| compound | symmetry | system | experiment | theory | remark | V/N [Å³ per atom] |
|---|---|---|---|---|---|---|
| W2C (ditungsten carbide) | P-31m | - | - | r²SCAN | - | 12.5 |
| InAl2Sb3 (indium aluminum antimonide) | P3m1 | - | - | PBEsol | - | 31.0 |
| AgCuS | P4/nmm | at 4 GPa | AgCuS (Pmc21) at ambient pressure: volume = 17.58 Å³/atom (13 K, diffraction) | SevenNet-0 (machine-learned potential) | - | 15.6 |
| hcp potassium | P63/mmc | - | K (Im-3m): volume = 75.62 Å³/atom (diffraction) | PBEsol | doubtful | 71.1 |
| Ge1 Si2 | Cm | - | - | PET-OMat-S (machine-learned potential) | - | 21.4 |
| 24R-SiC | R3m | at 16 GPa | SiC (24-layer polytype, R3m) at ambient pressure: volume = 10.37 Å³/atom (diffraction) | PBE | - | 9.8 |
| As3 Ca4 Cd4 Cl4 P1 | P-6m2 | (0001) biaxial strain, ε = +1% | - | PET-OMAD-S (machine-learned potential) | - | 27.9 |
| CoPtF4 (cobalt platinum fluoride) | Cmmm | - | - | PBE | - | 13.6 |
| Ge2 Si2 Ti1 Zr1 | P2 | (001) biaxial strain, ε = +0.5% | - | PBE | - | 16.5 |
| Cl1 Cu2 F1 | P4/mmm | external pressure of 4 GPa | - | PBE+U | - | 13.5 |
| ScInGa2O6 (scandium indium gallium oxide) | R3 | R3 ordering, 25% unlike pairs | - | PBEsol | - | 10.9 |
| ThSb2 | P4/nmm | +0.75% biaxial strain in the (110) plane | unstrained ThSb2 (P4/nmm): volume = 28.97 Å³/atom (diffraction) | PET-OMat-S (machine-learned potential) | - | 30.2 |
| NbN (niobium nitride) | Fm-3m | - | volume = 10.52 Å³/atom (diffraction) | PBE | - | 10.8 |
| HfIr3 | Pm-3m | - | volume = 15.23 Å³/atom (diffraction) | r2SCAN+rVV10 | - | 15.2 |
| intermetallic BaHfNi4Al6 | P6/mmm | (0001) biaxial strain, ε = -2.4% | - | PBEsol | - | 15.4 |
| intermetallic PtCu | C2 | - | - | MEAM (force field) | - | 13.6 |